DFT results

| Compound | Space group | Theory | Bulk modulus B [GPa] | lab value |
|---|---|---|---|---|
| titanium osmium phosphide (TiOsP) | P-62m, no. 189 | DFT-r2SCAN | 256 | - |
| MnFeO3(OH) | P2, no. 3 | r2SCAN+rVV10 | 202 | - |
| LuPd2Ga intermetallic | Fm-3m, no. 225 | DFT-PBE | 115 | - |
| NaNbF6 (sodium hexafluoroniobate) | Fm-3m, no. 225 | DFT-r2SCAN | 26 | bulk modulus = 14.6 GPa (high-pressure powder diffraction) |